Within DFT-r2SCAN, NbAlW₂Ru₄Co₈ (space group I4mm) is found to have a volume per atom of 12 Å³ per atom.
Ti₂NiAs (space group P2₁/m) was studied in DFT-r2SCAN, where its volume per atom equals 15 Å³ per atom.
Within DFT-r2SCAN, Ti2CN (space group C2/m) is found to have a volume per atom of 10 Å³ per atom.
AgInTe₂ (silver indium telluride) (space group P2₁) was studied in DFT (LDA), where its volume per atom equals 33 Å³ per atom. In the lab, AgInTe2 (I-42d) shows a volume of 33.02 Å³/atom (diffraction).
ordered HgS₀.₂Te₀.₈ (space group Imm2) was studied in PET-OMAD-S (machine-learned potential), where its volume per atom equals 33 Å³ per atom.
Within DFT-PBEsol, CaCo3CuB (space group P6/mmm) (+0.75% biaxial strain in the (0001) plane) is found to have a volume per atom of 12 Å³ per atom.
Within WC, Sr4BaS5 (space group I4/mmm) is found to have a volume per atom of 28 Å³ per atom.
Within DFT-r2SCAN, ZrPd₅Ga (space group P4/mmm) (uniaxial [001] strain of -1%) is found to have a volume per atom of 16 Å³ per atom.
Within DFT-PBEsol, Ga4NAs2P (space group R3m) (at 5 GPa) is found to have a volume per atom of 18 Å³ per atom.
Within DFT-PBEsol, MnO (manganese(II) oxide) (space group R3̄m) is found to have a volume per atom of 10 Å³ per atom. In experiments on MnO (Fm-3m), the volume is 10.97 Å³/atom (diffraction).
Within DFT-PBEsol, Co₂Ag₃ (space group R3̄m) is found to have a volume per atom of 14 Å³ per atom.
TiW₅Al₂ (space group P4̄m2) was studied in DFT-r2SCAN, where its volume per atom equals 15 Å³ per atom.
Nb₂VN₃ (space group R32) (uniaxial [11̄00] strain of +0.8%) was studied in PET-MAD-S 1.6 (machine-learned potential), where its volume per atom equals 10 Å³ per atom.
C₄H₈N₁₀O₈ (space group P1̄) was studied in r²SCAN+D3(BJ), where its volume per atom equals 9 Å³ per atom. As measured, it has a volume of 9.79 Å³/atom (296 K, diffraction).
Within PET-OMAD-S+D3(BJ) (machine-learned potential), S (space group P21/c) (-1.2% uniaxial strain along [001]) is found to have a volume per atom of 22 Å³ per atom. Measurements on unstrained S (Fddd) find a volume of 26.15 Å³/atom (293 K, diffraction).
C₂H₇N₃O₂ (space group P1̄) (+2.4% (010) biaxial strain) was studied in rVV10, where its volume per atom equals 8 Å³ per atom. Experimentally, unstrained C2H7N3O2 (P-1) has a volume of 7.98 Å³/atom (293 K, diffraction).